Q: What does PW91 give for Sb2RuAlO6 (C2/m, #12)?
A: The net magnetic moment μ is 0.06 μ_B/atom.

Task: estimate the DFT (PBE) result for cubic perovskite strontium cobaltite (Pm-3m, #221).
Answer: net magnetic moment μ 0.48 μ_B/atom
Experimentally, SrCoO3 (Pm-3m) has a saturation moment per atom of 0.5 μB (cubic perovskite).

Q: What does DFT (PBE) give for Na2CoFeF6 (C2/m)?
A: The net magnetic moment μ is 0.70 μ_B/atom.

Task: estimate the WC result for TiVO4 (I-4m2) (started as F222).
Answer: net magnetic moment μ 0.17 μ_B/atom

Task: estimate the DFT (r2SCAN) result for NaFe4Sb12 (Im-3, #204).
Answer: net magnetic moment μ 0.18 μ_B/atom

Task: estimate the DFT (PBEsol) result for double perovskite Sr2CrMoO6 (Fm-3m, #225).
Answer: net magnetic moment μ 0.20 μ_B/atom

Q: What does DFT (PBE) give for LaMnCrGe2 (I-4m2, #119) (remark: not the ground state)?
A: The net magnetic moment μ is 0.92 μ_B/atom.

Q: What does DFT (r2SCAN) give for Pd2NiF6 (Cmce, #64)?
A: The net magnetic moment μ is 0.22 μ_B/atom.

Task: estimate the DFT (PBE) result for Co5PdNi4 (P3m1).
Answer: net magnetic moment μ 1.14 μ_B/atom

Q: What does DFT (r2SCAN) give for Li2MnO2F (Cc, #9)?
A: The net magnetic moment μ is 0.67 μ_B/atom.

Q: What does DFT (PBEsol) give for VNbN2 (P4/mmm, #123)?
A: The net magnetic moment μ is 0.19 μ_B/atom.

Q: What does DFT (PBEsol) give for an atomically thin sheet of vanadium diselenide (VSe2)?
A: The net magnetic moment μ is 0.32 μ_B/atom.

Q: What does DFT (LDA) give for NiFe (Pmm2)?
A: The net magnetic moment μ is 1.51 μ_B/atom.
Experimentally, Fe0.5Ni0.5 (alloy, Fm-3m) has a saturation moment per atom of 1.69 μB (experimental value quoted from Swartzendruber et al.).

Task: estimate the DFT (r2SCAN) result for Cs4Rb2Cr2O7 (P21/c, #14).
Answer: net magnetic moment μ 0.00 μ_B/atom

Task: estimate the optB88-vdW result for Nb2WCrN4 (Pmm2).
Answer: net magnetic moment μ 0.14 μ_B/atom

Task: estimate the DFT (r2SCAN) result for BaSrRu2O6 (P4/mmm).
Answer: net magnetic moment μ 0.42 μ_B/atom